DFT results

| Crystal | Symmetry | System | Theory | Remark | Result | measured |
|---|---|---|---|---|---|---|
| ordered Mg0.2Zn0.8O | R-3m | [0001]–[11-20] shear strain: +1.12% | rigid-ion Morse (force field) | - | energy relative to the unstrained cell 0.380 meV/atom; shear stress 1.188 GPa | - |
| RbFeH4 | P4/mmm | - | PBEsol | not the ground state | net magnetic moment 0.00 μB per atom | - |
| InAlO3 | Cm | - | PBEsol | - | lattice constant a 12.04 Å; lattice constant b 3.137 Å; lattice constant c 5.915 Å; density 5.676 g/cm³; mean distance to the nearest neighbour 1.898 Å; β of the conventional cell 96.00 ° | - |
| Y3In2Al3N8 | Cm | -0.8% biaxial strain in the (001) plane | PBEsol | - | volume 11.6 Å³ per atom | - |
| AlSb | P6_3/mmc | - | PBEsol | - | volume 23.1 Å³ per atom | AlSb (F-43m): volume = 28.86 Å³/atom (diffraction) |
| osarsite (OsAsS) | - | - | SevenNet-l3i5 (machine-learned potential) | - | volume 16.7 Å³ per atom | - |
| TiNbO4 | Cmmm | - | PET-OMat-S (machine-learned potential) | - | volume 11.5 Å³ per atom | - |
| ordered Sn0.5Ge0.5O2 | - | sheet, uniaxial strain εxx = +1.6%, x ∥ shortest lattice vector | rSCAN | - | ionization potential 8.84 eV | - |
| WS2 | - | sheet, +3% biaxial strain in its plane | PET-OMat-S+D3(BJ) (machine-learned potential) | - | energy relative to the unstrained cell 26.27 meV/atom; mean in-plane stress, positive in tension 4.655 N/m | - |
| monoclinic Li2ZrO3 | - | +1% (001) biaxial strain | PBE | - | mean electron effective mass 0.79 electron masses | - |
| ordered Ga0.25Al0.75S | I-42m | - | PBEsol | - | formation energy -0.49 eV per atom | - |
| NiAs-type SnCu | P6_3/mmc | - | r²SCAN | - | volume 18.6 Å³ per atom | volume = 19.33 Å³/atom (diffraction) |